Calculated properties

When monoclinic BiCo$_{4}$In$_{4}$SbSn$_{2}$ (No. 6) is calculated with DFT-PBEsol, the bulk modulus is 99 GPa. When In4GaScN6 (Pmm2) is calculated with DFT-PBEsol, the V/N is 14.5 Å³/atom. We ran r²SCAN+D3(BJ) on AgAuB2O4 (C2, monoclinic) and found that its electron effective mass m* is 0.79 m0. When monoclinic ordered Zr$_{0.5}$Ti$_{0.5}$Te$_{2}$ (No. 10) is calculated with DFT (LDA), the DOS within ~0.4 eV of E$_{F}$ is 0.477 states/eV per atom. We ran DFT (r2SCAN) on a Cu$_{\mathrm{Cd}}$ center (site 2 of 2) in monoclinic Be$_{2}$Cd$_{2}$S$_{7}$Zn$_{3}$ (No. 8) (1/6 substitution) and found that its total spin magnetic moment of the cell is 1 Bohr magnetons and its largest local magnetic moment (spin contribution) is 0.398 Bohr magnetons. When an In$_{\mathrm{Ge}}$ center (site 1 of 2) in monoclinic Al$_{2}$Ge$_{2}$O$_{7}$ (No. 11) (1/8 substitution) is calculated with DFT-PBEsol, the total spin magnetic moment of the cell is 1 Bohr magnetons and the largest local magnetic moment (spin contribution) is 0.394 Bohr magnetons. We ran MACE-MPA-0+D3(BJ) (machine-learned potential) on monoclinic S$_{4}$SnZr (No. 11) and found that its G$_{VRH}$ is 23.92 GPa, its Hill-averaged Young's modulus is 60.88 GPa and its Poisson's ratio (Hill) is 0.273. When a (11$\bar{2}$0) thin film of palladium monotelluride (PdTe) (thickness ~10 Å, Fe replacing the outermost Pd atoms) is calculated with DFT-PBEsol, the work function is 4.62 eV. When orthorhombic B$_{4}$CoFe$_{2}$La$_{2}$Pt (No. 21) is calculated with BEEF-vdW, the V/N is 14.2 Å³/atom. When a (110) slab of tetragonal Hf$_{2}$MnRh (No. 123) (t$_{film}$ = 8.9 Å) is calculated with hybrid DFT (HSE06), the net spin moment is 0.38 Bohr magnetons per atom. When the (11-20) surface of GeSi3C (R-3m) (5.4 Å film) is calculated with HISS, the calculated E$_{gap}$ is 0.00 eV. When a Co$_{\mathrm{Zn}}$ center (5-fold site) in orthorhombic AgAu$_{4}$Sr$_{2}$Zn$_{3}$ (No. 21) (1/9 substitution) is calculated with SevenNet-l3i5 (machine-learned potential), the substitution energy E$_{sub}$ is 1.27 eV. When triclinic Se$_{4}$TeV (No. 2) is calculated with OFR2, the DOS within ~0.4 eV of E$_{F}$ is 0.406 states/eV per atom. When a Br$_{\mathrm{Se}}$ center (site 1 of 3) in trigonal S$_{3}$Se$_{3}$Sn$_{2}$Ta (No. 156) (with 8.33% bromine) is calculated with OFR2, the DOS within ~0.4 eV of E$_{F}$ is 0.342 states/eV per atom. We ran DFT-PBEsol on a (111) slab of L12 titanium trialuminide (t$_{film}$ = 6.8 Å) and found that its surface formation energy is 1.24 J/m². When a (100) slab of tetragonal MgMnSi (No. 129) (t$_{film}$ = 9.5 Å) is calculated with DFT (r2SCAN), the calculated E$_{gap}$ is 0.00 eV. We ran hybrid DFT (HSE06) on a P$_{\mathrm{Cd}}$ center in tetragonal CdCu$_{2}$SnTe$_{4}$ (No. 121) (1/4 substitution) (remark: doubtful: it includes the strain energy of another functional's geometry) and found that its substitution energy E$_{sub}$ is 3.23 eV. When a Te$_{\mathrm{S}}$ center (next to 1 Cu and 3 Ti) in rhombohedral CrCu$_{2}$S$_{8}$Ti$_{3}$ (No. 166) (1/16 substitution) is calculated with MACE-MPA-0 (machine-learned potential) (remark: not the ground state), the substitution energy E$_{sub}$ is 1.41 eV. When a neutral Ge$_{\mathrm{Si}}$ center (next to 1 Ge and 3 Sn) in trigonal ordered Sn$_{0.25}$Si$_{0.25}$Ge$_{0.5}$ (No. 156) (cell size N$_{atoms}$ = 32) is calculated with PBEsol+D3(BJ), the DOS within ~0.4 eV of E$_{F}$ is 0.108 states/eV per atom. We ran DFT (r2SCAN) on a (10$\bar{1}$0) thin film of Au$_{5}$Ta (~13 Å slab cut parallel to the {11-20} planes of the hexagonal parent structure) and found that its DOS within ~0.2 eV of E$_{F}$ is 0.547 states/eV per atom. We ran PET-OMAD-S (machine-learned potential) on a neutral V$_{\mathrm{Zn}}$ center (site 1 of 4) in monoclinic CuHf$_{3}$Zn$_{8}$ (No. 8) (36-atom supercell, elemental reference states) and found that its formation enthalpy is 0.85 eV. When a neutral Sn vacancy in ZnSn2 (Fm-3m) (24-atom cell) is calculated with hybrid DFT (HSE06) (remark: doubtful), the DOS within ~0.4 eV of E$_{F}$ is 0.380 states/eV per atom. We ran DFT-PBEsol on a Fe$_{\mathrm{Co}}$ center in hexagonal cesium trichlorocobaltate(II) (CsCoCl$_{3}$) (No. 194) (1/6 substitution) and found that its lattice constant a is 7.139 angstrom, its cell parameter along the c axis is 5.786 angstrom, its mean dopant-site bond length (CN = 6) is 2.402 angstrom and its relative change in mean atomic volume is 0.389 %. We ran DFT-PBEsol on a neutral V$_{\mathrm{Cl}}$ center in monoclinic dichlorobis(hydrazine)manganese(II) (MnN$_{4}$H$_{8}$Cl$_{2}$) (No. 12) (cell size N$_{atoms}$ = 45) and found that its total spin magnetic moment of the cell is 14 Bohr magnetons and its largest local magnetic moment (spin contribution) is 4.300 Bohr magnetons. When a (100) slab of tetragonal AsTe$_{3}$Y$_{4}$ (No. 139) (t$_{film}$ = 6.0 Å) is calculated with hybrid DFT (HSE06), the calculated E$_{gap}$ is 0.00 eV. When tetragonal CrMnPd$_{6}$ (No. 123) is calculated with r²SCAN+rVV10, the DOS within ~0.4 eV of E$_{F}$ is 1.065 states/eV per atom, the spin polarization ratio near the Fermi energy is 22.54 % and the largest local magnetic moment (spin contribution) is 4.283 Bohr magnetons. We ran r²SCAN-L on a neutral V$_{\mathrm{Ga}}$ center (site 5 of 5) in trigonal Ga$_{5}$InN$_{5}$Sb (No. 156) (cell size N$_{atoms}$ = 36) and found that its DOS within ~0.4 eV of E$_{F}$ is 0.163 states/eV per atom. When a (001) slab of monoclinic O$_{3}$OsSr (No. 12) (t$_{film}$ = 4.1 Å) is calculated with r²SCAN+rVV10, the calculated min. direct gap is 0.331 eV. When a (111) film of Ti3Te (about 7 Å thick) is calculated with HSEsol+SOC, the work function is 3.84 eV. When a neutral C interstitial in Sc3O (P6322) (24-atom cell) is calculated with mBEEF, the DOS within ~0.4 eV of E$_{F}$ is 1.014 states/eV per atom. When Te2As2Se (R-3m) is calculated with LAK, the electron effective mass m* is 0.11 m0. We ran DFT (r2SCAN) on rhombohedral thallium arsenic selenide (Tl$_{3}$AsSe$_{3}$) (No. 160) and found that its V/N is 30.1 Å³/atom. In the lab, it shows a volume of 28.50 Å³/atom (diffraction).